Computed values

S2 W1 in No. 194, free-standing 2D crystal, 1-layer-thick film
functional: PBE+D3(BJ)
electron affinity (EA): 3.73 eV
measured: S2 W1 (R3m): electron affinity 3.62 eV (film, 1 layer, inverse photoemission with UPS)

Hf1 S1 Se1 in No. 160, free-standing 2D crystal, 1-layer-thick film
functional: PBE0@PBE
remark: doubtful
electron affinity (EA): 4.99 eV

S4 Sn1 Zr1 in No. 10, free-standing 2D crystal, 5-layer stack
functional: B3LYP
electron affinity (EA): 6.02 eV

delafossite CuGaO2, (11-20) facet, d_slab = 8.9 Å
functional: PBEsol
electron affinity (EA): 4.08 eV

SnSiO4 in P-421m, (100) surface, 11.3 Å film
functional: HSE06+D3(BJ)-ATM
electron affinity (EA): 5.04 eV

Bi1 La1 O1 Se2 in No. 129, (101) facet, d_slab = 7.9 Å
functional: revPBE
electron affinity (EA): 3.97 eV

Ba2 Mn1 O3 in No. 15, (001) facet, d_slab = 12.7 Å
functional: PBE
remark: not the ground state
electron affinity (EA): 1.61 eV

alpha-Ga2O3 in No. 167, (0001) facet, d_slab = 6.8 Å
functional: PBE
electron affinity (EA): 4.23 eV
measured: Ga2O3 (C2/m): electron affinity 4 eV

BaTa2O6 in Pbam, (100) surface, 9.1 Å film
functional: PBE
electron affinity (EA): 2.93 eV

monoclinic Li2CO3, (001) facet, d_slab = 11.5 Å
functional: PBE
electron affinity (EA): 1.03 eV

quartz-type GeO2, (0001) facet, d_slab = 11.2 Å
functional: LDA
electron affinity (EA): 5.46 eV

C1 Ge1 Si2 in No. 31, (100) facet, d_slab = 10.2 Å
functional: PW91
electron affinity (EA): 4.59 eV